formula  symmetry  system  functional  remark  result  experiment
rutile SnO2  P42/mnm, tetragonal  -2% uniaxial strain along [001]  LDA  -  cell volume per atom 11.6 Å³/atom  unstrained SnO2 (P42/mnm): volume = 11.91 Å³/atom (diffraction)
15R-SiC  R3m  +0.75% shear strain between [0001] and [11-20]  GFN1-xTB (tight binding)  doubtful  electron effective mass 0.54 m_e  unstrained SiC (15R, R3m): electron mass = 1 m_e
zinc-blende CdO  -  -1% biaxial strain in the (110) plane  GGA-PBEsol  -  D_calc 6.577 g cm⁻³; average nearest-neighbor distance 2.191 angstrom; minimum first-shell distance around O 2.191 angstrom; largest O–ligand distance in the first coordination shell 2.194 angstrom; strain along the (110) plane normal 1.336 %  unstrained CdO (rock-salt, Fm-3m): density = 8.2 g/cm³
TlBPAs  R3m  -  r²SCAN  -  calculated band gap E_g 0.00 eV  -